C6H6CoNO3P (P-1): calculated and measured properties

Volume
- calculated, r2SCAN+rVV10: 9.78 Å³/atom
- experiment: 10.25 Å³/atom (180 K, diffraction)